Ba3MgNb2O9 in P-3m1, start: r²SCAN / GW (G₀W₀@r2SCAN) / calculated band gap 4.7 eV
monoclinic LaP5 in P21/m / r2SCAN / calculated band gap 0.3 eV
monoclinic WCaSr2O6 in P21/c / HSE06 / calculated band gap 4.7 eV [observed: band gap 3.51 eV (double perovskite, powder, optical gap quoted from earlier work)]
tetragonal AlLiSe2 in I-42d / r2SCAN / calculated band gap 3.5 eV [observed: AlLiSe2 (Pna21): band gap 3.6 eV (powder, optical band gap)]
rhombohedral PtTi3N in R-3c / r2SCAN / calculated band gap 0.0 eV
rhombohedral Ba4O3 in R-3m / optB86b-vdW / calculated band gap 0.0 eV
orthorhombic BeCdS2 in Pna21 / r2SCANh / calculated band gap 3.7 eV
tetragonal Ga2GeS in I-42d / HSE06 / calculated band gap 1.6 eV
monoclinic Sr3Se2S in Cc / HSE06 / calculated band gap 3.7 eV
orthorhombic Al2Sr2O5 in Ima2 / HSE06 / calculated band gap 4.6 eV
monoclinic SnHgAg2SeS3 in Cm / HSE06 / calculated band gap 0.8 eV
orthorhombic VRbO3 in Pbcm / HSE06 / calculated band gap 4.8 eV [observed: band gap 3.1 eV (powder, 295 K, diffuse reflectance)]
orthorhombic Al4PtLa in Cmcm / r2SCAN / calculated band gap 0.0 eV
Cs2LiNbSe4 in Fddd / DD-r2SCANH with spin-orbit coupling / calculated band gap 3.6 eV
tetragonal ZnSiBi2 in I-42d / r2SCAN+rVV10 / calculated band gap 0.0 eV
W3MoS8 in P-6m2 / HSE06 / calculated band gap 1.3 eV [observed: Mo0.25W0.75S2 (alloy, P63/mmc): band gap 2.27 eV (1 layer, 300 K, scanning tunnelling spectroscopy)]